Computed values

FeSi-type RuSi (P213)
functional: PET-OMAD-S (machine-learned potential)
mean atomic volume: 13 A^3/atom

HgK4CS (R3m, no. 160), +1% (0001) biaxial strain
functional: DFT (PBEsol)
mean atomic volume: 30 A^3/atom

Mo2WSi6 (C222, no. 21), under uniaxial strain of +1.6% in the [010] direction
functional: PET-OMAD-S+D3(BJ) (machine-learned potential)
mean atomic volume: 13 A^3/atom

D022 ZrAl3 (I4/mmm)
functional: DFT (PBE)
mean atomic volume: 18 A^3/atom

α-Ti (P63/mmc)
functional: DFT (LDA)
mean atomic volume: 16 A^3/atom
expt.: volume = 17.66 Å³/atom (diffraction)

Sn3Ge6Si (R3m)
functional: DFT (PBEsol)
mean atomic volume: 26 A^3/atom

CdPt3 (Pm-3m, no. 221)
functional: DFT (PBE)
mean atomic volume: 16 A^3/atom

Pb4Fe3Ru (R3, no. 146)
functional: DFT (PBEsol)
mean atomic volume: 19 A^3/atom

MoVO5 (I4mm, no. 107)
functional: vdW-DF-C09
mean atomic volume: 16 A^3/atom
expt.: MoVO5 (P4/n): volume = 13.30 Å³/atom (diffraction)

anatase TiO2 (I41/amd), -0.5% uniaxial strain along [110]
functional: DFT (PBE)
mean atomic volume: 12 A^3/atom
expt.: unstrained TiO2 (I41/amd): volume = 11.37 Å³/atom (298 K, diffraction)

GaMgLi2 (P6_3/mmc, no. 194)
functional: DFT (PBEsol)
mean atomic volume: 19 A^3/atom

zinc-blende CdTe (F-43m, no. 216), under uniaxial strain of +1.2% in the [110] direction
functional: DFT (r2SCAN)
mean atomic volume: 35 A^3/atom
expt.: unstrained CdTe (F-43m): volume = 34.01 Å³/atom (diffraction)

chalcopyrite GaCuS2, +1.2% (100) biaxial strain
functional: DFT (r2SCAN)
mean atomic volume: 19 A^3/atom
expt.: unstrained GaCuS2 (I-42d): volume = 18.75 Å³/atom (diffraction)

CoMoTi (Ima2, no. 46), -1.2% (100) biaxial strain
functional: PET-OMat-S (machine-learned potential)
mean atomic volume: 14 A^3/atom

half-Heusler BiPtY
functional: CHGNet 0.3.0+D3(BJ) (machine-learned potential)
mean atomic volume: 25 A^3/atom

SnGeBi4Te8 (C2/m, no. 12), -2.25% (001) biaxial strain
functional: DFT (PBE)
mean atomic volume: 32 A^3/atom

BaFCl (P4/nmm, no. 129), -1% (100) biaxial strain
functional: DFT (PBEsol)
mean atomic volume: 22 A^3/atom
expt.: unstrained BaFCl (P4/nmm): volume = 23.25 Å³/atom (diffraction)

AlIn3Sb4 (Cm, no. 8), Cm ordering, 38% unlike pairs
functional: DFT (r2SCAN)
mean atomic volume: 34 A^3/atom

VMn3O8 (Pmmm), +1% biaxial strain in the (010) plane
functional: MACE-MPA-0 (machine-learned potential)
mean atomic volume: 10 A^3/atom

simple cubic Sn
functional: DFT (PBE)
mean atomic volume: 29 A^3/atom
expt.: Sn (I41/amd): volume = 27.06 Å³/atom (298 K, diffraction)

B2 RuTi
functional: rSCAN
mean atomic volume: 14 A^3/atom
expt.: volume = 14.42 Å³/atom (diffraction)

Ga2In2PSb3 (Amm2, no. 38), +2.4% (001) biaxial strain
functional: PET-OMat-S (machine-learned potential)
mean atomic volume: 31 A^3/atom

tetragonal TlSe
functional: DFT (r2SCAN)
mean atomic volume: 29 A^3/atom
expt.: volume = 28.02 Å³/atom (diffraction)

cubic antiperovskite Na3OCl
functional: PET-OMAD-S (machine-learned potential)
mean atomic volume: 18 A^3/atom
expt.: volume = 18.18 Å³/atom (diffraction)